Computed values

| formula | space group | case | lab value | theory | remark | result |
|---|---|---|---|---|---|---|
| trigonal Zn₇MgO₈ | P3m1 | - | - | HSE06 | - | enthalpy of formation -1.69 eV/atom |
| orthorhombic Ga₂PtCa | Cmcm | - | - | r²SCAN | - | enthalpy of formation -0.85 eV/atom |
| ZnWN2 | P63/mmc | - | - | HSE06 | - | enthalpy of formation -0.32 eV/atom |
| tetragonal Sr₁₁P₆O₂ | P4̄m2 | - | - | HSE06 | - | calculated smallest direct gap 1.60 eV |
| orthorhombic Ga₄NbZr | Cmcm | - | - | r²SCAN | - | bulk modulus B 123 GPa |
| triclinic Al₅GaIn₅ScTeS₁₇ | P1 | point defect Be_{Al} | - | r²SCAN, against HSE06's band edges | - | depth of the defect's deepest level from the nearer band edge 0.60 eV; E_A − E_V of the dopant 0.60 eV |
| triclinic Cu₂Si₂O₅ | P1 | - | - | r²SCAN+U+rVV10 | - | net magnetization 0.00 μB/atom |
| orthorhombic Ga₄As₂O₉ | Pmc2₁ | - | - | r²SCAN | - | net magnetization 0.00 μB/atom |
| orthorhombic Cu₂BaO₄ | Imma | - | - | r²SCAN+U | - | enthalpy of formation -1.38 eV/atom |
| triclinic Pt₄LiNa₃As₄S₈ | P1 | (001) surface plane, against: InP | - | band alignment in G0W0 (on r²SCAN's bands) | - | quasiparticle ionisation energy (IE) from G_0W_0 5.70 eV; G0W0 electron affinity 3.11 eV; G₀W₀ CBO vs. InP at the lowest-energy facet 1.43 eV; E_v(InP) − E_v (G0W0, lowest-energy facet) -0.29 eV; lower of the electron and hole barriers from InP (G0W0) -0.29 eV |
| rhombohedral IrRuF₆ | R3̄ | (011̄2) surface plane, slab: large | - | the study of adsorption in HSE06+D4 (starting from r²SCAN's structures) | - | adsorption energy ΔE_H calculated with HSE06+D4 -1.27 eV |
| monoclinic TiCuTeO₆ | C2 | - | - | r²SCAN | - | calculated energy band gap 1.24 eV |
| triclinic Mo₆CaNa₂Se₈ | P1 | - | - | r²SCAN | - | bulk modulus B 39 GPa |
| PbScHf3Ta2Sb3S18 | P321 | - | - | r²SCAN | - | theoretical density 4.54 g/cm³; decomposition energy (negative if stable) 35 meV/atom; cohesive energy per atom 4.81 eV/atom |
| cubic Sn₂NaK₃Se | Fd3̄m | - | - | r²SCAN+rVV10 | - | theoretical density 2.89 g/cm³; decomposition energy (negative if stable) 77 meV/atom; cohesive energy per atom 2.64 eV/atom |
| CsTiO(OH)3 | R-3m | (10-11) surface | - | r²SCAN | - | surface energy 0.22 J m-2 |
| monoclinic Zr₁₉Te₂₀ | Pm | (103̄) surface plane | - | r²SCAN | - | surface energy 0.90 J m-2 |
| monoclinic SnGa₂MgNa₄O₈ | P2/m | - | - | r²SCAN+rVV10 | - | net magnetization 0.00 μB/atom |
| tetragonal IrTi₂Li | P4/nmm | - | - | PBEsol | - | enthalpy of formation -0.34 eV/atom |
| tetragonal ZnAs₂O₄ | P4₂/mbc | - | ZnAs2O4 (leiteite, P21/c): density = 4.62 g/cm³ (single crystal) | HSE06 | - | calculated smallest direct gap 4.26 eV; bandgap calculated with spin–orbit coupling (SOC) 4.18 eV; theoretical density 4.56 g/cm³; decomposition energy (negative if stable) 45 meV/atom |
| monoclinic MnNaKAs₂O₆ | P2₁ | - | - | r²SCAN+U | - | net magnetization 0.00 μB/atom |
| monoclinic Fe₂ScTbSi₄ | P2₁/m | (100) surface plane, different surface termination, without spin polarization | - | r²SCAN | - | vacuum work function 2.86 eV |
| monoclinic CuGeAsTe | P2/m | - | - | r²SCAN+rVV10 | - | modulus of rigidity (G) 20 GPa; Young's modulus 53 GPa |
| tetragonal YKCs₂H₆ | P4/mmm | - | - | r²SCAN | - | cell volume per atom 20.2 Å^3/atom |
| K3V2AsO8 | P1 | - | - | r²SCAN | - | modulus of rigidity (G) 20 GPa; Young's modulus 48 GPa |
| orthorhombic AlYCaO₄ | Cmcm | - | - | r²SCAN | - | bulk modulus B 178 GPa |
| orthorhombic V₂K₄O₇ | P2₁2₁2₁ | - | - | r²SCAN | - | net magnetization 0.00 μB/atom |
| orthorhombic In₅Rh₃SiTe | Fmm2 | - | - | RPBE | −0.25 eV and −0.24 eV on other faces | E_ads(O) from RPBE 0.61 eV |
| In20Sn3N24 | P31m | - | - | r²SCAN | - | calculated energy band gap 0.00 eV |
| hexagonal Ni₅Hf | P6/mmm | - | - | r²SCAN | - | enthalpy of formation -0.27 eV/atom |
| orthorhombic TiO₂ | Pbcn | - | TiO2 (P42/mnm): volume = 10.38 Å³/atom (diffraction) | r²SCAN | - | cell volume per atom 10.3 Å^3/atom |
| monoclinic HgCu₂GeTeS₃ | Cm | - | - | HSE06 | - | valence band complexity factor N_v*K* from HSE06 1.2; minimum effective mass of holes over all directions at the HSE06 level 0.37 m_0; m_h* in the heaviest direction (HSE06) 2.13 m_0; smallest HSE06 direct gap between the top two valence bands near the band edge 0.09 eV; assured hole Fermi surface complexity factor (HSE06) 1.1; assured hole DOS mass m_dh calculated with the HSE06 hybrid functional 0.69 m_0 |